Compound, Space group, Case, Theory, Remark, Result, expt.
Mg3CdO4, C2/m, -, DFT (LDA), -, atomic volume 10.1 Å³ per atom, -
Cd1 Cs1 F6 Sc1, P312, -, DFT-r2SCAN, -, calculated E_gap 5.98 eV, -
Au3 Ni1, I4/mmm, -, EAM (force field), -, atomic volume 15.6 Å³ per atom, -
M'-type LuTaO4, -, -, DFT-PBEsol, -, calculated density 9.901 g/cm3; average nearest-neighbor distance ⟨dNN⟩ 1.966 Å; a-axis lattice constant 5.046 Å; lattice constant b 5.379 Å; c 5.221 Å; conventional unit cell angle β 96.33 degrees, "a = 5.237, b = 5.424, c = 5.058 Å (M'-type fergusonite, P2/a, ceramic, P2/a setting, powder XRD, on the paper's own axes); LuTaO4 (phase not stated): density = 9.75 g/cm³"
BaMgAl3, I-4m2, +2% uniaxial strain along [100], SevenNet-l3i5 (machine-learned potential), -, "strain energy per atom 1.382 meV per atom; σ (uniaxial, tension positive) 0.880 GPa", -
Al6 Co1 Ge2, P-62m, -, DFT-r2SCAN, -, atomic volume 15.8 Å³ per atom, -
Bi2 O2 Se1, I4/mmm, +0.5% uniaxial strain along [001], DFT-r2SCAN, -, lowest optical phonon frequency at Γ (imaginary shown as negative) 14.73 cm⁻¹, -
Cd1 O3 Sn1, Cmcm, -, N12, doubtful, ⟨ε∞⟩ 5.207; directionally averaged long-wavelength refractive index 2.282, -
GaBrI2, C2/m, at 3 GPa, HSE06+D3, without LO-TO splitting, highest optical phonon frequency at Γ 294 cm⁻¹, -
Hf1 Pt1 Si1, P-62m, -, DFT-PBEsol, -, elastic-constant Debye temperature TD 335.1 K, -
Co1 Pt1 Si1, P4/nmm, -, DFT-r2SCAN, -, atomic volume 12.6 Å³ per atom, -
Al4 P3 Sb1, Amm2, "+2% uniaxial strain along [100], other dimensions held", vdW-DF3-opt2, -, "strain energy per atom 3.683 meV per atom; σ (uniaxial, tension positive) 2.578 GPa", -
N2 O1 S3, Cc, at 4 GPa, rVV10, -, lowest optical phonon frequency at Γ (imaginary shown as negative) 78.65 cm⁻¹, -
YPd2Ag4, I4/mmm, -, PET-OMAD-S (machine-learned potential), without LO-TO splitting, highest optical phonon frequency at Γ 237 cm⁻¹, -
post-perovskite MgGeO3, -, -2% biaxial strain in the (010) plane, DFT-HSE06, -, calculated smallest valence-to-conduction band gap at the same k-point 5.139 eV, "unstrained MgGeO3 (Pbca): optical gap = 5.68 eV (polycrystal, 295 K, diffuse reflectance)"
Mo1 Ru1 W2, Fm-3m, -, mBEEF, -, density of states N(E) averaged over approximately EF ± 0.2 eV 1.012 states/eV per atom; mean Fermi velocity ⟨vF⟩ 4.227 10⁵ m/s, -
Au1 F2 Na1, P2_1/m, -, DFT-PBEsol, -, heat of formation -1.53 eV/atom, -
As1 K1 Na2, Pmmn, -, DFT-HSE06, -, calculated E_gap 0.60 eV, -
Al2 C1 Te1, I-42d, -, DFT-PBEsol, doubtful, ⟨ε∞⟩ 9.606; directionally averaged long-wavelength refractive index 3.099, -
Cd1 Te4 Zn3, P-4m2, -0.8% biaxial strain in the (001) plane, r²SCAN+D3(BJ), -, ⟨ε∞⟩ 7.795; directionally averaged long-wavelength refractive index 2.792, -
Al2S2Te, C2/m, -, rVV10, -, direction-averaged hole mass mh (harmonic mean) 0.354 mₑ; Voigt–Reuss–Hill shear modulus 15.40 GPa; E_VRH 39.18 GPa; highest Γ-point phonon frequency of the simulation cell 452.4 cm⁻¹; Hill-averaged Poisson ratio 0.272, -
Cd4 Hg2 Se1 Te5, P3m1, -, PBEsol+D3(BJ), doubtful: it includes the strain energy of another functional's geometry, heat of formation -0.19 eV/atom, -
GaAl2N3, P-3m1, at 8 GPa, DFT-PBEsol, -, lowest optical phonon frequency at Γ (imaginary shown as negative) 181.3 cm⁻¹; directionally averaged lattice thermal conductivity κL at 300 K 26.89 W m-1 K-1; κL perpendicular to c at 300 K 28.74 W m-1 K-1; lattice thermal conductivity κL along c at 300 K 23.19 W m-1 K-1; average κL at 300 K (isotopically pure) 27.11 W m-1 K-1, -
Co9 Ir2 Ni1, P-62m, -, DFT-PBEsol, -, bulk modulus B 253 GPa, -